Compound & Symmetry & System & Functional & Remark & Result & observed \\
\hline
Ga2AlPAs2 & P3m1 & - & mTASK & - & electron band mass 0.12 m0 & - \\
MnO2 & Pnnm & - & DFT (r2SCAN) & - & calculated bandgap energy 0.38 eV & MnO2 (phase not stated): band gap 0.25 eV \\
TeO2 & Fdd2, orthorhombic & +1% biaxial strain parallel to (001) & DFT-PBEsol & - & calculated bandgap energy 3.25 eV & unstrained TeO2 (amorphous): optical gap 3.37 eV \\
Sn7Se2Te5 & C2/m, monoclinic & sheared by +4.5% between the [100] and [010] axes & HSEsol & - & calculated bandgap energy 0.00 eV & - \\
ordered Cs0.25Rb0.75O & C2, monoclinic & - & MACE-MPA-0 (machine-learned potential) & - & arithmetic mean of the Voigt and Reuss shear moduli 8.83 GPa; Hill-averaged Young's modulus 23.46 GPa; highest phonon frequency at q = 0 for the cell used in the calculation 767.3 1/cm; formation energy referenced to the Cmce phases of CsO and RbO 8.485 meV atom⁻¹; Poisson's ratio from the Hill-averaged bulk and shear moduli 0.329; polycrystalline longitudinal elastic wave velocity v_l 3.019 km/s & - \\
TiRu2In & Fm-3m & - & DFT-PBEsol & - & DOS within ~0.2 eV of E_F 1.035 states/eV per atom; average v_F 2.715 10⁵ m/s; arithmetic mean of the Voigt and Reuss shear moduli 77.62 GPa; Hill-averaged Young's modulus 207.7 GPa; c11 292.1 GPa; c12 174.0 GPa & - \\
MgAsO3 & R-3 & - & DFT (r2SCAN) & - & formation enthalpy -1.78 eV atom⁻¹ & - \\
HfCrC & P3m1, trigonal & - & DFT (r2SCAN) & - & formation enthalpy -0.30 eV atom⁻¹ & - \\
NaLaLiInCl6 & R3, rhombohedral & - & hybrid DFT (HSE06) & - & electron band mass 1.49 m0 & - \\
ordered Mg0.25Zn0.75O & I-42m, tetragonal & uniaxial [100] strain of +1%, laterally clamped & evGW@r2SCAN & - & calculated bandgap energy 4.10 eV & Mg0.25Zn0.75O (alloy, P63mc): band gap 3.83 eV (film, optical absorption) \\
Ba2N2Cl & C2/c, monoclinic & - & PET-OMAD-S (machine-learned potential) & - & minimum optical phonon frequency ω_min at the Γ point (imaginary modes negative) 57.40 1/cm & - \\
PbGe4SiN8 & R3m & - & PET-OMat-S (machine-learned potential) & - & c44 133.0 GPa; Poisson's ratio from the Hill-averaged bulk and shear moduli 0.200; polycrystalline longitudinal elastic wave velocity v_l 7.327 km/s; transverse acoustic velocity v_T in polycrystalline form 4.488 km/s; Θ_D (elastic) 666.4 K & - \\
Mg2CoZn2Cd & C2/m, monoclinic & - & hybrid DFT (HSE06) & doubtful: the run may have ended in a false, metastable or unconverged electronic or spin state & minimum optical phonon frequency ω_min at the Γ point (imaginary modes negative) -258.1 1/cm & - \\
CaSc2PdPt & Cmcm, orthorhombic & - & DFT (r2SCAN) & without LO-TO splitting & highest optical phonon frequency at Γ 303 1/cm & - \\
Ba6HfO8 & Fm-3m & at 4 GPa & DFT (r2SCAN) & - & static relative permittivity 19.6 & - \\
CaPt3P & P4mm & - & hybrid DFT (HSE06) & - & minimum optical phonon frequency ω_min at the Γ point (imaginary modes negative) 80.18 1/cm & - \\